Calculated properties

| Crystal | Space group | Case | experiment | Theory | Remark | Result |
|---|---|---|---|---|---|---|
| hcp elemental cadmium | #194 | - | volume 21.59 Å³/atom (diffraction) | DFT-PBEsol | - | volume 21 Å³/atom |
| R-diniobium pentoxide | - | - | - | DFT (r2SCAN) | - | lattice constant a 12.90 Å; lattice constant b 3.823 Å; lattice constant c 3.976 Å; β of the conventional cell 90.71 ° |
| 3R-tantalum disulphide | - | sheet, number of layers: 1 | TaS2 (P63/mmc): work function 5.6 eV | PBE+D3(BJ) | - | work function 5.9 eV |
| hexagonal ZrBr₃ (zirconium(III) bromide) | #193 | neutral Bᵢ, calculated in a cell of 24 atoms | - | PBE+D3(BJ) | - | largest shift of a host atom 1.055 Å |
| fluorite-type cobalt disilicide(111) | - | slab thickness = 9.3 Å | CoSi2 (Fm-3m): work function 4.4 eV | DFT-PBEsol | - | work function 5.2 eV |
| 3R-WS2 | R3m | - | volume 17.74 Å³/atom (diffraction) | r²SCAN+rVV10 | - | volume 18 Å³/atom |
| orthorhombic Li₈SiGeO₈ | #38 | - | - | MACE-MPA-0 (machine-learned potential) | - | formation energy -2.3 eV/atom |
| monoclinic SnGe₂Si₉ | #8 | - | - | GFN1-xTB (tight binding) | - | shear modulus (Hill average) 41.66 GPa; Young's modulus (Hill average) 106.8 GPa; highest zone-centre vibration of the computed cell 452.0 cm⁻¹; energy of mixing from GeSi3 and SnSi3 in the R3m structure -52.35 meV/atom; Poisson's ratio (Hill average) 0.282; Vickers hardness (empirical estimate) 6.290 GPa |
| NaLaO₂ (sodium lanthanum oxide) | - | (110) film, thickness ≈ 8 Å, Dy substituted for the outermost La | - | DFT-PBE | - | calculated band gap 0.4 eV |
| orthorhombic Ba₂PdO₃(100) | #71 | slab thickness = 5.8 Å | - | DFT-PBEsol | - | density of states within about 0.2 eV of the Fermi level 0.343 states/eV per atom |
| TlGaSSe | P3m1 | - | - | PBE+D3(BJ) | - | elastic constant C44 11.26 GPa; Poisson's ratio (Hill average) 0.266 |
| Rh (elemental rhodium) | - | (110) film, thickness ≈ 8 Å, Ni substituted for the outermost Rh | - | DFT-PBEsol | - | magnetic moment 0.4 μB/atom |
| monoclinic Cd₂Al₃GaS₈ | #5 | - | - | WC | - | electron effective mass 0.25 m_e |
| rutile SnO2 | P42/mnm | (001) surface, 9.6 Å film | SnO2 (P42/mnm): ionisation energy 7.9 eV | PW91 | - | ionization potential 6.6 eV |
| HgZn7S8 | Pm | - | - | PBE+D3(BJ) | doubtful: it includes the strain energy of another functional's geometry | formation energy -0.8 eV/atom |
| InSb (indium monoantimonide) | - | (110)-oriented surface, slab thickness = 9.3 Å | ionisation energy 4.84 eV (single crystal, (110) face, 1x1 surface) | DFT (LDA) | - | ionization potential 4.8 eV |
| hexagonal SnC (tin monocarbide) | #186 | neutral V_C (site 2 of 2), 32-atom supercell, Sn-rich conditions | - | DFT-PBEsol | doubtful | formation energy 1.7 eV |
| Sr2Pt2Cd | Immm | (100) surface, 4.5 Å film | - | MACE-MPA-0 (machine-learned potential) | - | surface energy 0.6 J/m2 |
| PbI2 | P63mc | - | c = 13.958 Å (4-layer polytype); PbI2 (P-3m1): density 6.16 g/cm³ (specific gravity) | PBE+D3(BJ) | - | lattice constant a 4.556 Å; lattice constant c 27.96 Å; density 6.090 g/cm³; mean distance to the nearest neighbour 3.240 Å; mean spacing of the layers 6.991 Å |
| β-ruthenium tetraphosphide | #2 | neutral Ru_P (site 1 of 6), calculated in a cell of 30 atoms | - | DFT-PBEsol | - | mean outward shift of the defect site's first shell of neighbours 0.013 Å; largest shift of a host atom 0.267 Å |
| tetragonal Cu₃PTe₄ | #121 | Hg_Cu (site 1 of 2), 1 out of 12 | - | DFT-PBEsol | - | density of states within about 0.4 eV of the Fermi level 0.305 states/eV per atom |
| TiNbGe2Si2 | C2 | (100) surface, 8.5 Å film | - | DFT-PBEsol | - | surface energy 1.9 J/m2 |
| Cu3Au-type PtCu₃(111) | - | slab thickness = 10.8 Å | - | optB88-vdW | doubtful: it includes the strain energy of another functional's geometry | surface energy 1.6 J/m2 |
| hexagonal ScIn₃C₃(11-20) | #187 | slab thickness = 5.7 Å | - | DFT-PBEsol | - | ionization potential 4.3 eV |
| C11b FeAl₂ | - | - | - | DFT-PBEsol | - | calculated band gap 0.0 eV |
| InGa5Al2As8 | Pm | - | - | DFT-PBEsol | - | formation energy -0.3 eV/atom |
| tetragonal Al₅Sb₄Bi | #119 | neutral Alᵢ, calculated in a cell of 50 atoms | - | DFT-PBE | - | calculated widest gap near the Fermi level 0.789 eV; calculated gap between filled and empty levels 0.000 eV |
| FeSi-type cobalt monogermanide(001) | - | slab thickness = 9.3 Å | - | DFT (r2SCAN) | - | surface energy 1.4 J/m2 |
| Cd2ZnS3 | Imm2 | neutral Zn vacancy, 30-atom cell | - | DFT-PBE | doubtful: the moment doesn't fit the electron count, so bands are partly filled on this k-mesh | calculated widest gap near the Fermi level 1.345 eV; calculated gap between filled and empty levels 0.000 eV |
| rhombohedral LiBiHf₂O₆ | #146 | Na_Li, 1 out of 4 | - | HSE06@PBE | - | calculated widest gap near the Fermi level 4.253 eV; calculated gap between filled and empty levels 4.253 eV |
| NiAs-type SnCu(10-10) | - | slab thickness = 10.7 Å | - | DFT (LDA) | doubtful | density of states within about 0.2 eV of the Fermi level 0.418 states/eV per atom |
| rhombohedral Ga₂TeSe | #160 | sheet, 2 layers thick | - | rSCAN | doubtful | electron affinity 3.7 eV |